Computed values

At the PBE level, tetragonal Zr3Si2 (P4/mbm) shows a mean atomic volume of 19 Å³/atom.
According to PBEsol, the point defect Fe_Cr in cubic CrCo2Al (Fm-3m) (substituted fraction x = 1/8) has a ΔE_sub of -0.4 eV.
According to r2SCAN+SOC, the neutral point defect v_W (next to 8 Mo) in tetragonal W4Mo3 (I4/mmm) (35-atom host supercell) has a DOS within ~0.4 eV of EF of 0.507 states/eV per atom.
At the PBEsol+D3(BJ) level, the (100) surface plane of theta-Al2O3 (film 11.5 angstroms in thickness) (remark: doubtful: it includes the strain energy of another functional's geometry) shows an E_surf of 1.4 J m⁻². When Al2O3 (phase not stated) is measured, the mean surface energy is 0.905 J/m² (face).
At the HSE06@PBE level, the (001) surface plane of diamond cubic Si (Fd-3m) (film thickness: 21.7 Å, termination: H) shows a theoretical direct gap Eg,dir of 1.393 eV. Experiment gives bulk Si (Fd-3m) a smallest direct gap of 3.4 eV (300 K).
According to PBE0@PBE, the (010) surface of SnSiO4 (Cmmm) (12.9 Å film) has a theoretical direct gap Eg,dir of 4.115 eV.
According to PBEsol, the (10-10) surface plane of trigonal HfNb2CN2 (P-3m1) (film 8.2 angstroms in thickness) has an electron work function of 4.1 eV.
According to PBEsol, the (100) surface of GaAlS3 (C2/m) (7.6 Å film) has a theoretical energy band gap of 0.7 eV.
At the PBEsol level, monoclinic MgSnO2 (P21/m) shows a theoretical energy band gap of 1.7 eV.
According to PET-OMAD-S (machine-learned potential), Bi7Sb (R-3m) (far pair) (remark: doubtful: the cell, or its vacuum, may be too small for this result) has a pair binding energy (negative = bound) of -0.005 eV.
At the BLYP level, the (001) surface plane of B11 TiCu (film 11.8 angstroms in thickness) (remark: doubtful: it includes the strain energy of another functional's geometry) shows an E_surf of 2.1 J m⁻².
At the SevenNet-l3i5 (machine-learned potential) level, trigonal CoCu3Sn4 (P-3m1) shows an incompressibility of 91 GPa.
According to PBE, the (11-20) surface plane of trigonal Si2CGe (P3m1) (film 3.4 angstroms in thickness) has an electron work function of 4.4 eV.
According to vdW-DF, a sheet of 1T-TiSe2 (P-3m1) (2 layers) has a DOS within ~0.2 eV of EF of 0.254 states/eV per atom.
According to HSE06@PBE, the (10-10) surface plane of wurtzite GaN (P63mc) (film 8.4 angstroms in thickness) has an electron affinity (EA) of 3.9 eV. When the (10-10) surface of GaN (P63mc) is measured, the electron affinity is 4.06 eV ((10-10) face, scanning tunnelling spectroscopy in vacuum).
At the PBE+D3(BJ) level, an ultrathin sheet of monoclinic Bi3SbTe6 (Cm) (3 ML) shows a ⟨dNN⟩ of 3.063 Å, a z_max − z_min of the atomic positions of 27.76 Å and an average layer spacing d_avg of 10.12 Å.